Simulation summary

Task: estimate the r2SCAN meta-GGA result for PdNi2B in Cmcm (+0.5% (001) biaxial strain).
Answer: density of states within about 0.2 eV of the Fermi energy 0.601 states/eV per atom, E(ε) − E(0) 0.349 meV per atom and average of the two in-plane principal stresses (tension taken as positive) 1.009 GPa

Q: What does HSE06 hybrid DFT give for GaSbSe in Cm (at a pressure of 2 GPa)?
A: The electron effective mass is 0.51 m_0.

Q: What does r2SCAN meta-GGA give for Ba3MnBi2O9 in P-3m1?
A: The formation energy is -2.15 eV atom⁻¹.

Task: estimate the optB88-vdW result for AsAl3N3Sb in Cm (on the lattice of InAl3N3Sb).
Answer: density of states within about 0.2 eV of the Fermi energy 0.114 states/eV per atom

Q: What does r2SCAN meta-GGA give for Co2NiCu in P2_1/m (under uniaxial strain of +3% in the [100] direction)?
A: The density of states within about 0.2 eV of the Fermi energy is 0.918 states/eV per atom, the DOS spin polarization near E_F is -67.60 %, the largest atomic spin magnetic moment is 1.995 μ_B, the E(ε) − E(0) is 6.783 meV per atom and the σ_uniaxial (tensile > 0) is 6.114 GPa.

As measured, CsPbBr3 (Pm-3m) has a volume of 40.45 Å³/atom (diffraction).
Q: What does r2SCAN meta-GGA give for cubic CsPbBr3?
A: The V/N is 42.0 Å3/atom.

Task: estimate the r2SCAN meta-GGA result for SrTaH7 in P2_1/m (at a pressure of 6 GPa).
Answer: V/N 9.0 Å3/atom

Task: estimate the GGA-PBEsol result for Rb4NaInLi2Te4 in I-42m.
Answer: calculated density 3.922 g cm⁻³, mean NN distance 3.255 Å, lattice constant a 7.198 Å, lattice parameter c 16.41 Å and average In-site bond length (4 nearest neighbors) 3.176 Å

Task: estimate the TPSS result for CdH12TeO9 in R3 (at a pressure of 3 GPa).
Answer: calculated lowest direct band-gap energy E_dir 4.834 eV

Q: What does PBEsol+DMFT give for FeMnCo2Ni8 in P-31m?
A: The calculated E_gap is 0.00 eV.

Task: estimate the RPA@r2SCAN result for AlB4P5 in Imm2.
Answer: formation energy -0.41 eV atom⁻¹

Q: What does PET-OMat-S (machine-learned potential) give for V6MoFe in P4/mmm (+2.4% biaxial strain in the (001) plane)?
A: The V/N is 13.6 Å3/atom.